Simulation summary

We ran r2SCAN on Nb2TiWO8 in Cm, No. 8 (P = 3 GPa) (remark: doubtful: the cells may differ in a second way, such as a distortion that only some of them made, so their differences needn't come from the stated change) and found that its V/N is 12.4 A^3/atom. When Cu6InAuS4 in R-3, No. 148 is calculated with PET-OMAD-S (machine-learned potential), the V/N is 15.5 A^3/atom. We ran r2SCAN on Sc3Ga2Al3N8 in Pm, No. 6 and found that its V/N is 12.0 A^3/atom. We ran GFN1-xTB (tight binding) on ordered In0.75Ga0.25N in C2/m, No. 12 (under biaxial strain of -0.8% in the (001) plane) and found that its V/N is 13.2 A^3/atom. When In2PN in P-4m2 is calculated with PBEsol, the V/N is 20.5 A^3/atom. We ran PBEsol on orthorhombic KNbO3 (starting from the Pm structure) and found that its V/N is 12.8 A^3/atom. In experiments on KNbO3 (Amm2), the volume is 12.94 Å³/atom (diffraction). We ran PET-OMat-S (machine-learned potential) on B2Nb2SO7 in Cm, No. 8 and found that its V/N is 10.5 A^3/atom. We ran PBE+D3(BJ) on LiBiSCl2 in Cmcm and found that its V/N is 21.4 A^3/atom. When YMnBi2 in I4/mmm, No. 139 (under biaxial strain of +1.5% in the (100) plane) is calculated with MACE-MPA-0 (machine-learned potential), the V/N is 26.2 A^3/atom. When In6PNAs4 in Pmm2 is calculated with PET-OMat-S (machine-learned potential), the V/N is 26.4 A^3/atom. When CuGaTe2 in I41/amd, No. 141 is calculated with PBE, the V/N is 23.7 A^3/atom. We ran PET-OMat-S (machine-learned potential) on MnPtGa in F-43m, No. 216 (remark: not the ground state) and found that its V/N is 17.7 A^3/atom. In experiments on MnPtGa (P63/mmc), the volume is 15.08 Å³/atom (diffraction). When beta-BiI (under biaxial strain of +2.4% in the (100) plane) is calculated with PET-MAD-S 1.6+D3(BJ) (machine-learned potential), the V/N is 41.8 A^3/atom. Measurements on unstrained BiI (C2/m) find a volume of 39.78 Å³/atom (diffraction). We ran PBE on Ga3AlN2P2 in P3m1, No. 156 and found that its V/N is 15.8 A^3/atom. We ran r²SCAN+rVV10 on CdI2-type HfSe2 (under biaxial strain of -1% in the (0001) plane) and found that its V/N is 24.8 A^3/atom. When ordered Sc0.5Al0.5N in P3m1, No. 156 (under biaxial strain of +1.5% in the (0001) plane) is calculated with PBE, the V/N is 12.7 A^3/atom.